Crystal; Space group; Case; measured; Method; Calculated widest gap near the Fermi level [eV]; Calculated gap between filled and empty levels [eV]
Cu2ZnSnSe4; I-42m; B substituting for Sn, 1 in 4; undoped Cu2ZnSnSe4 (tetragonal (kesterite or stannite), I-4): band gap 0.93 eV (300 K, spectroscopic ellipsometry); HSE06; 0.780; 0.000